First-principles data

## wurtzite mercury selenide (P6₃mc)
PET-MAD-S 1.6 (machine-learned potential) results
softest optical mode frequency at q = 0 (negative if unstable): 24.65 1/cm

## ordered Hf₀.₅Zr₀.₅Se₂ (P4̄m2)
DFT-LDA results
remark: doubtful
softest optical mode frequency at q = 0 (negative if unstable): -63.32 1/cm

## RhCuAl₂ (P4/mmm)
GGA-PBEsol results
softest optical mode frequency at q = 0 (negative if unstable): 131.5 1/cm

## WSeTe (P6̄m2), -0.75% biaxial strain parallel to (0001)
r²SCAN+D3(BJ) results
softest optical mode frequency at q = 0 (negative if unstable): 22.48 1/cm

## CoRuAl₂ (P4/mmm)
PET-OMat-S (machine-learned potential) results
softest optical mode frequency at q = 0 (negative if unstable): 174.7 1/cm

## Hf₈O₁₃ (R3̄)
MACE-MPA-0 (machine-learned potential) results
softest optical mode frequency at q = 0 (negative if unstable): -91.80 1/cm

## Y₂In₃BP₆ (Cm)
PET-OMat-S (machine-learned potential) results
softest optical mode frequency at q = 0 (negative if unstable): -194.0 1/cm

## In₄Al₂P₃N₃ (Cm)
GGA-PBEsol results
softest optical mode frequency at q = 0 (negative if unstable): 57.72 1/cm

## silver sulfide (Cmcm), -1% biaxial strain parallel to (001)
MACE-MPA-0 (machine-learned potential) results
remark: doubtful: it relaxed to a cell whose proportions differ from the given one's by over 8%
softest optical mode frequency at q = 0 (negative if unstable): 43.09 1/cm

## RbO₃Cl (R3m), in the RbO₃Br lattice
GGA-PBE results
softest optical mode frequency at q = 0 (negative if unstable): 57.60 1/cm
mean clamped-ion dielectric constant: 2.287
n_avg (long-wavelength limit, mean over directions): 1.512
ne − no: -0.117
experimental value: unstrained RbO3Cl (R3m): refractive index 1.484 (powder, at 589 nm, along c, grain immersion in white light)

## L10 titanium aluminide
WC results
softest optical mode frequency at q = 0 (negative if unstable): 267.8 1/cm

## AgCu₃Au₂Sn₂ (Amm2)
MACE-MPA-0 (machine-learned potential) results
softest optical mode frequency at q = 0 (negative if unstable): 33.28 1/cm

## C15 CaPd2 (Fd-3m), at 12 GPa
MACE-MPA-0 (machine-learned potential) results
softest optical mode frequency at q = 0 (negative if unstable): 68.62 1/cm

## In₂AlP₂Sb (I4̄m2)
DFT-LDA results
softest optical mode frequency at q = 0 (negative if unstable): 43.66 1/cm

## t-tellurium, +2% axial strain in the [112̄0] direction
PBE+D3 results
softest optical mode frequency at q = 0 (negative if unstable): 77.74 1/cm

## Mn₂Ni₄InSb (R3̄m)
PET-OMat-S (machine-learned potential) results
softest optical mode frequency at q = 0 (negative if unstable): 56.26 1/cm